DFT results

Crystal	Space group	Case	Theory	Remark	Result	experimental value
BaS3	P-421m	+1% biaxial strain in the (001) plane	r²SCAN	-	volume per atom 25.5 Å^3/atom	unstrained BaS3 (P21212): volume 24.16 Å³/atom (diffraction)
As1 F1 S2 Se3	P1	-	rVV10	doubtful: the cell and its end members may not have kept one structure	mixing energy relative to AsS₅F and AsSe₅F in the P1 structure 10.79 meV/atom	-
Mg3Ga2O6	R3m	-	DFT-LDA	-	calculated electronic band gap 2.59 eV	-
Ag3 As2 Fr1 Rb2	R3̄m	-	r²SCAN	-	calculated electronic band gap 1.55 eV	-
As2 Ge1 Mg1	I4̄2d	-	OFR2	-	volume per atom 24.3 Å^3/atom	-
Au1 Zn3	Pm3̄m	lattice parameters set to AuNi₃ values	r²SCAN	-	mean NN distance 2.590 Å; average nearest-neighbor distance at the 12-coordinate Zn site 2.590 Å	-
Hg1 Mg2 S4 Zn1	R3m	-	r²SCAN	-	calculated smallest direct gap 1.526 eV	-
SrAl2PtPb	I4mm	-	MACE-MPA-0 (machine-learned potential)	-	E_f -0.58 eV/atom	-
wurtzite InSb	P63mc	-	r²SCAN	-	crystallographic density D_x 5.575 g cm⁻³; mean NN distance 2.836 Å; a-axis length 4.623 Å; lattice parameter c 7.613 Å; average nearest-neighbor distance at the 4-coordinate In site 2.839 Å	InSb (F-43m): density 5.775 g/cm³ (298 K); InSb (P63mc): a = 4.571, c = 7.522 Å (nanostructure, X-ray diffraction)
Ni1 Ru1 Zn1 Zr1	F4̄3m	-	DFT-LDA	-	volume per atom 14.0 Å^3/atom	-
Bi2 In1 Tl1	I4̄2d	-	SevenNet-0 (machine-learned potential)	without LO-TO splitting	highest-frequency Γ mode without LO–TO splitting 127 cm^-1	-
Ru3 Ta2 W1	Amm2	-	r²SCAN	-	E_f -0.09 eV/atom	-
Bi1 K3 Se4	Cmmm	-	HSE	-	volume per atom 31.6 Å^3/atom	-
Ca1 Cu2 Si1	R3̄m	-	PET-MAD-S 1.6 (machine-learned potential)	-	volume per atom 17.9 Å^3/atom	-
Al1 Ga3 Te6	P1	-	PET-OMAD-S (machine-learned potential)	without LO-TO splitting	highest-frequency Γ mode without LO–TO splitting 336 cm^-1	-
BC8 Si	-	-	spline MEAM (force field)	-	volume per atom 17.2 Å^3/atom	volume 18.26 Å³/atom (diffraction)
4H-SiC	-	under an applied pressure of 10 GPa	LDA (VWN)	-	calculated smallest direct gap 3.324 eV	SiC (3C, F-43m) at ambient pressure: smallest direct gap 6.0 eV (298 K)
Au1 Br2 I2 K5	Cm	-	r2SCAN+rVV10	-	E_f -1.63 eV/atom	-
BiGaO3	Pcca	+1.5% biaxial strain in the (010) plane, other dimensions held	GGA-PBEsol	without LO-TO splitting	highest-frequency Γ mode without LO–TO splitting 690 cm^-1	-
rock-salt TiN	-	-	DFT-LDA	-	electronic DOS in a window of about ±0.2 eV centered on the Fermi energy 0.392 states/eV per atom; ⟨v_F⟩ 7.414 10⁵ m/s; Drude plasma energy ħω_p averaged over directions 8.007 eV; directionally averaged resistivity–mean free path product 5.859 10⁻¹⁶ Ω m²	plasma energy 7 eV
Ca1 Co1 Ge2 Ru1	I4̄m2	-	DFT-LDA	-	electronic DOS in a window of about ±0.2 eV centered on the Fermi energy 0.571 states/eV per atom	-
Ge1 Pb4 Sn1	P3m1	-	PET-OMAD-S (machine-learned potential)	without LO-TO splitting	highest-frequency Γ mode without LO–TO splitting 223 cm^-1	-
wurtzite BP	P6₃mc	+0.75% biaxial strain parallel to (112̄0)	HSE	-	volume per atom 11.7 Å^3/atom	unstrained BP (F-43m): volume 11.68 Å³/atom (diffraction)
Ag1 Cu1 Fr1 Po2	I4̄m2	-	r²SCAN	-	E_f -0.30 eV/atom	-